PBE+D3(BJ) predicts that a neutral Te vacancy (site 3 of 4) in BiSb3Se2Te4 (Cm) (30-atom cell) has a theoretical width of the largest electronic gap close to EF of 0.255 eV and a theoretical energy gap between occupied and unoccupied states of 0.255 eV.
DFT (r2SCAN) gives O-site N in zircon-type LaVO4 (with 4.17% nitrogen) a theoretical width of the largest electronic gap close to EF of 1.506 eV and a theoretical energy gap between occupied and unoccupied states of 1.094 eV. Experiment gives undoped LaVO4 (monoclinic monazite, P21/c) a band gap of 3.5 eV (powder).
PBE0 gives Ta substituting for Ru in KLaRu2O6 (Amm2) (1 in 6) a theoretical width of the largest electronic gap close to EF of 1.191 eV, a theoretical energy gap between occupied and unoccupied states of 1.191 eV and a maximum site-projected spin moment of 1.164 μ_B.
rSCAN predicts that neutral N on the Br site in ZnN4H8Br2 (#12) (supercell of 30 atoms) has a theoretical width of the largest electronic gap close to EF of 1.974 eV and a theoretical energy gap between occupied and unoccupied states of 1.974 eV.
revTPSS predicts that Ge-site Sn (site 2 of 2) in GeSi4 (#8) (1 of 6 replaced) has a theoretical width of the largest electronic gap close to EF of 0.412 eV and a theoretical energy gap between occupied and unoccupied states of 0.412 eV. Measurements on Si0.8Ge0.2 (alloy, amorphous) find an optical gap of 1.62 eV (film, hydrogenated (a-Si1-xGex:H), glow discharge).
MS2 predicts that β-Ge3N4 (#176) has a theoretical width of the largest electronic gap close to EF of 2.429 eV and a theoretical energy gap between occupied and unoccupied states of 2.429 eV.
DFT (PBE) predicts that a neutral Hg vacancy in CdHgZnTe3 (P3m1) (24-atom cell) has a theoretical width of the largest electronic gap close to EF of 0.571 eV and a theoretical energy gap between occupied and unoccupied states of 0.000 eV.
DFT (r2SCAN) gives O-site P (site 1 of 2) in GeSiO4 (#20) (1 of 16 replaced) a theoretical width of the largest electronic gap close to EF of 1.967 eV and a theoretical energy gap between occupied and unoccupied states of 1.967 eV.
DFT-LDA predicts that α-quartz GeO2 (#152) has a theoretical width of the largest electronic gap close to EF of 3.706 eV and a theoretical energy gap between occupied and unoccupied states of 3.706 eV. Measurements on it find a band gap of 6.6 eV (hexagonal, quartz type).
HSE06@PBE gives Ga4PAs2Sb (#25) a theoretical width of the largest electronic gap close to EF of 1.001 eV and a theoretical energy gap between occupied and unoccupied states of 1.001 eV.
PBE0@PBE predicts that Al4PAs3 (Pmm2) has a theoretical width of the largest electronic gap close to EF of 2.588 eV and a theoretical energy gap between occupied and unoccupied states of 2.588 eV.
DFT-LDA predicts that N substituting for O (site 3 of 5) in Sc2GeSiO7 (Cm) (4.76% N) has a theoretical width of the largest electronic gap close to EF of 2.778 eV and a theoretical energy gap between occupied and unoccupied states of 0.197 eV.
hybrid DFT (HSE06) gives W2S3Se (#156) a theoretical width of the largest electronic gap close to EF of 1.406 eV and a theoretical energy gap between occupied and unoccupied states of 1.406 eV.
HSE06@PBE predicts that a neutral vacancy on the Sn sublattice in SnSiC2 (#115) (supercell of 32 atoms) has a theoretical width of the largest electronic gap close to EF of 1.166 eV and a theoretical energy gap between occupied and unoccupied states of 0.474 eV.
SCC-DFTB (tight binding) predicts that a Ga substitutional in diamond cubic Si (1 of 32 replaced) has a theoretical width of the largest electronic gap close to EF of 1.140 eV and a theoretical energy gap between occupied and unoccupied states of 0.000 eV. As measured, undoped Si (diamond structure, Fd-3m) has a band gap of 1.1 eV (0 K).
hybrid DFT (HSE06) predicts that a neutral vacancy on the P sublattice in Al2PAs (#160) (supercell of 52 atoms) has a theoretical width of the largest electronic gap close to EF of 1.071 eV, a theoretical energy gap between occupied and unoccupied states of 0.231 eV, a total spin magnetic moment of the cell of 1 μ_B and a maximum site-projected spin moment of 0.050 μ_B.